Computed values

[r²SCAN] VNiGe (Pnma): maximum local magnetic moment = 1.72 Bohr magnetons, saturation magnetization = 0.00 T, abs(P(E_F)) = 0.0 %, lowest energy among non-FM spin configurations, referenced to FM = -109 meV per magnetic atom
[r2SCAN0] gallium phosphate (I-4): calculated band gap E_g = 8.12 eV; vs experimental value: GaPO4 (P3121): band gap = 7.1 eV
[r2SCAN+rVV10] Ba2AgO2Cl (R-3m): cell volume per atom = 25.6 Å³ per atom
[HSE06] Cs2AgCl4 (P21/m): calculated band gap E_g = 1.48 eV
[r²SCAN] ScRh3B (Pm): density ρ = 8.46 g/cc, energy relative to the most stable decomposition products = 82 meV per atom, cohesive energy (E_coh) = 6.03 eV atom⁻¹, density of states at the Fermi energy = 0.68 per eV per atom
[RPBE] Cs3InH6 (C2/m), compare: mixture: electronic band gap from the Hammer–Hansen–Nørskov (RPBE) functional = 1.77 eV
[r2SCAN+rVV10] Cs6Cu3Cl10 (P1) (remark: the magnetic order is undecided): maximum local magnetic moment = 0.33 Bohr magnetons, saturation magnetization = 0.02 T, abs(P(E_F)) = 100 %, lowest energy among non-FM spin configurations, referenced to FM = 0.0 meV per magnetic atom
[r2SCAN+rVV10] Ba4O3(OH)2 (P-3m1): density ρ = 5.29 g/cc, energy relative to the most stable decomposition products = 42 meV per atom, cohesive energy (E_coh) = 4.93 eV atom⁻¹
[HSE06] Rb2ThF6 (P-62m): total magnetic moment per atom = 0.00 μB/atom
[HSE06] RbCd4As3 (P4/mmm): calculated smallest valence-to-conduction band separation at the same k-point = 0.62 eV
[r2SCAN+U] Rb2KMoF6 (Fm-3m): density ρ = 3.72 g/cc, energy relative to the most stable decomposition products = -43 meV per atom; vs experimental value: density = 3.92 g/cm³ (elpasolite, powder)
[r²SCAN] Ca3CuOsO6 (R-3c): maximum local magnetic moment = 1.26 Bohr magnetons, saturation magnetization = 0.00 T, lowest energy among non-FM spin configurations, referenced to FM = -26.8 meV per magnetic atom
[DD-r2SCANH with spin-orbit coupling] LaClF2 (Cmcm): DD-r2SCANH minimum direct gap minus fundamental gap = 0.08 eV
[r2SCAN+rVV10] Cs2AgScCl6 (Fm-3m): heat of formation = -2.17 eV atom⁻¹
[r²SCAN] Lu2YPd2 (P3m1): density ρ = 9.08 g/cc, cohesive energy (E_coh) = 4.90 eV atom⁻¹, density of states at the Fermi energy = 0.428 per eV per atom
[r²SCAN] Cs2K2P2O7 (Cm): heat of formation = -2.37 eV atom⁻¹
[r²SCAN] europium(II) sulfate (Cmcm): cell volume per atom = 14.5 Å³ per atom
[r²SCAN] YIn2 (Imma): total magnetic moment per atom = 0.00 μB/atom
[r²SCAN] yttrium metaborate (C2), no spin: cell volume per atom = 11.8 Å³ per atom
[PBE0] CuMn2Sn2O6(OH)4 (P21/c): calculated smallest valence-to-conduction band separation at the same k-point = 4.07 eV, density ρ = 5.47 g/cc
[r2SCAN+D4] La2CI2 (R-3m): density ρ = 5.65 g/cc, energy relative to the most stable decomposition products = 167 meV per atom
[r²SCAN] LuIr2In (Fm-3m): heat of formation = -0.66 eV atom⁻¹
[r2SCAN+U] CoV3O6 (P1) (remark: the magnetic order is undecided): maximum local magnetic moment = 2.53 Bohr magnetons, saturation magnetization = 0.23 T
[the RPA on formation and cohesion (on PBE's orbitals)] ZrPdH3 (Cmcm): RPA formation energy = -0.39 eV atom⁻¹, RPA atomization energy per atom = 3.68 eV atom⁻¹